- Co2Ir2CuRu2 [Pm]: DFT-r2SCAN mass density 14.03 g cm⁻³, avg. NN distance rNN 2.539 angstrom, length of lattice vector a 4.602 angstrom, b 2.663 angstrom, lattice parameter c 14.89 angstrom, conventional-cell β 95.33 deg
- TaPd2Al [P63/mmc]: PET-OMAD-S (machine-learned potential) K0 188 GPa
- FePd2Au [R-3m]: DFT-PBEsol magnetization M 0.90 μ_B/atom
- post-perovskite MgGeO3, ε_biax = +0.5% in the (001) plane: DFT-PBEsol strain-induced change in total energy 0.518 meV atom⁻¹, mean biaxial stress (tension positive) 2.072 GPa
- ZnPb2Sn3Te5Se [Cm]: PET-MAD-S 1.6 (machine-learned potential) (remark: without LO-TO splitting) highest-frequency Γ mode without LO–TO splitting 226 cm-1
- Sc2PBi [P63/mmc]: TM atomic volume 22.0 Å3/atom
- Ga2TeSe [P3m1], P3m1 order with 33% unlike pairs: MACE-MPA-0+D3(BJ) (machine-learned potential) K0 33 GPa
- NaLiSnTeO6 [R3]: DFT-HSE06 calculated min. direct gap 4.771 eV, median energy of optical transitions 11.62 eV
- C2N2Te3 [Pnma]: DD-RSH-CAM calculated band gap 2.92 eV
- Mg7SnO8 [R-3m]: mBJ (remark: doubtful: the gap is so narrow that the bands may be inverted) directionally averaged hole effective mass (harmonic mean) 0.818 m_0
- SrSO [Imm2], at the lattice parameters of CaSO: DFT-HSE06 calculated min. direct gap 2.826 eV
- HfTi3C2N2 [R-3m]: PET-OMat-S (machine-learned potential) lowest zone-centre optic mode frequency (negative when imaginary) 123.5 cm-1
- BiS [P-3m1]: rev-vdW-DF2 ΔEf -0.38 eV atom⁻¹
- TeP2O6F2 [P-3], ε_biax = +2% in the (0001) plane: rev-vdW-DF2 calculated min. direct gap 3.557 eV
- Ta3Hf4 [I4/mmm]: DFT-PBEsol atomic volume 19.7 Å3/atom
- ScPt5In2 [I4/mmm]: PET-OMat-S (machine-learned potential) Voigt–Reuss–Hill shear modulus 62.99 GPa, VRH Young's modulus 168.0 GPa, elastic constant C11 230.1 GPa, elastic constant C12 126.2 GPa, elastic constant C13 142.8 GPa, elastic constant C33 231.2 GPa
- Y2Cu4Sb5 [I4/mmm]: PET-OMAD-S (machine-learned potential) elastic constant C44 17.26 GPa, VRH Poisson's ratio 0.361, polycrystalline P-wave velocity 3.834 km s⁻¹, transverse acoustic velocity vT in polycrystalline form 1.789 km s⁻¹, Debye temperature (elastic) 218.3 K
- Ta5Mn [Cmmm]: DFT-PBEsol density of states within about 0.2 eV of the Fermi energy 0.994 states/eV per atom
- In2Si2O7 [P21/m], +0.75% uniaxial strain along [100]: DFT-r2SCAN atomic volume 11.8 Å3/atom [lab value: unstrained In2Si2O7 (C2/m): volume 11.89 Å³/atom (300 K, diffraction)]
- orthorhombic perovskite MgTiO3 [Pnma]: GW (G0W0 from HSE06) median energy of optical transitions 8.271 eV
- SrCdCu2As2 [P-3m1]: PET-MAD-S 1.6 (machine-learned potential) (remark: without LO-TO splitting) highest-frequency Γ mode without LO–TO splitting 196 cm-1
- AuInGa4Se8 [P-42m]: BLYP atomic volume 29.0 Å3/atom
- CoAl5 [P-3m1], at the lattice parameters of PtAl5: r²SCAN+SOC magnetization M 0.13 μ_B/atom
- LaIrCu [Imma]: DFT-HSE06 atomic volume 18.4 Å3/atom